Calculated properties

Calculations on orthorhombic LuFeO3 with DFT (PBEsol) yield a density of states within about 0.4 eV of the Fermi level of 0.673 states/eV per atom, a spin polarisation near the Fermi level of -52.95 % and a largest spin moment on one atom of 2.291 μB. Experiment gives LuFeO3 (P63cm) an ordered moment of 2.84 μB (for Fe, at 6 K, by neutron diffraction, on a bulk sol-gel sample).
Calculations on Bi on the Pd site in trigonal PdSnF6 (P-31c) (on 1 of 6 sublattice sites) with optB88-vdW yield a density of states within about 0.4 eV of the Fermi level of 0.492 states/eV per atom.
Calculations on tetragonal Pt9CuSn2 (P4/mmm) with DFT (PBEsol) yield a density of states within about 0.4 eV of the Fermi level of 0.749 states/eV per atom.
Calculations on Y3MnAl3SiGe (P-6) with DFT (LDA) yield a density of states within about 0.4 eV of the Fermi level of 0.536 states/eV per atom, a spin polarisation near the Fermi level of -47.43 %, a largest spin moment on one atom of 1.632 μB, a magnetocrystalline anisotropy (positive for an easy axis) of -0.032 meV/atom, a magnetocrystalline anisotropy per volume (positive for an easy axis) of -0.279 MJ/m³ and an orbital moment of the most magnetic element of 0.041 μB.
Calculations on As on the Se site (site 1 of 3) in orthorhombic Ag3BiSe4 (Pmn21) (on 1 of 16 sublattice sites) with OFR2 yield a density of states within about 0.4 eV of the Fermi level of 0.600 states/eV per atom.
With r2SCAN+SOC, we obtain for a neutral Ir vacancy in Ir2ZnGa (Fm-3m) (32-atom cell) a density of states within about 0.4 eV of the Fermi level of 0.346 states/eV per atom.
With DFT (PBEsol), we obtain for Zn substituting for Ge in LaAuGe (P-6m2) (1 in 12) a density of states within about 0.4 eV of the Fermi level of 0.634 states/eV per atom.
Calculations on MnRhP (P31m) with mBEEF yield a density of states within about 0.4 eV of the Fermi level of 0.406 states/eV per atom, a spin polarisation near the Fermi level of -45.80 % and a largest spin moment on one atom of 3.539 μB.
Calculations on a neutral Sn self-interstitial in tetragonal Ag12InSn3 (P4/mmm) (cell size N_atoms = 32) with DFT (LDA) yield a density of states within about 0.4 eV of the Fermi level of 0.316 states/eV per atom.
With r2SCAN+rVV10, we obtain for a neutral Ni vacancy (next to 4 Ga, 6 Ni and 2 Pt) in PtNi5Ga2 (I4/mmm) (32-atom cell) a density of states within about 0.4 eV of the Fermi level of 0.699 states/eV per atom, a spin polarisation near the Fermi level of -49.76 %, a net spin moment of the cell of 7.396 μB and a largest spin moment on one atom of 0.550 μB.
Calculations on Bi substituting for Si in ThSi2-type YSi2 (I41/amd) (1 in 20) with hybrid DFT (HSE06) yield a density of states within about 0.4 eV of the Fermi level of 0.323 states/eV per atom.
With DFT (r2SCAN), we obtain for monoclinic Zr2Co2Al (C2/m) a density of states within about 0.4 eV of the Fermi level of 0.843 states/eV per atom.
With HSEsol, we obtain for a neutral Nb-on-Ta antisite defect in rhombohedral TaNb5C3 (R3) (cell size N_atoms = 36) (remark: doubtful: the average over energy may be far from the value at the Fermi level itself, and can even change the other way) a density of states within about 0.4 eV of the Fermi level of 0.267 states/eV per atom.
Calculations on a neutral vacancy on the Ta sublattice in orthorhombic ordered Zr0.5Ti0.5TaSi4 (Amm2) (cell size N_atoms = 36) with hybrid DFT (HSE06) yield a density of states within about 0.4 eV of the Fermi level of 0.249 states/eV per atom.
Calculations on Pd on the Ni site (site 3 of 3) in orthorhombic MoNi5 (Cmmm) (on 1 of 30 sublattice sites) with r2SCAN+rVV10 yield a density of states within about 0.4 eV of the Fermi level of 1.022 states/eV per atom.
Calculations on O on the N site (site 1 of 5) in triclinic Ti2Nb4CN5 (P1) (on 1 of 15 sublattice sites) with HSE12s yield a density of states within about 0.4 eV of the Fermi level of 0.325 states/eV per atom.